Computed values

Q: What does r2SCAN+U give for V2O5 [F-43m]?
A: The volume is 13.5 Å³/atom.
When V2O5 (Pmmn) is measured, the volume is 12.80 Å³/atom (292 K, diffraction).

Task: estimate the r2SCAN result for OsNiSb4 [P2/m].
Answer: volume 21.6 Å³/atom

Task: estimate the r2SCAN+rVV10 result for FePS [P2_1/c].
Answer: volume 13.1 Å³/atom

Task: estimate the r2SCAN result for Al3ZnBa2Si4 [P-4m2] (NSP calculation).
Answer: volume 22.7 Å³/atom

Task: estimate the r2SCAN+rVV10 result for Fe2CoSe4 [I-4].
Answer: volume 22.6 Å³/atom

Q: What does r2SCAN+U+rVV10 give for N2O2CoF4 [P2/m]?
A: The volume is 13.7 Å³/atom.

Q: What does r2SCAN+rVV10 give for CsCu2As [Fd-3m]?
A: The volume is 33.8 Å³/atom.

Q: What does r2SCAN give for SnTlCs [P-43m]?
A: The volume is 47.9 Å³/atom.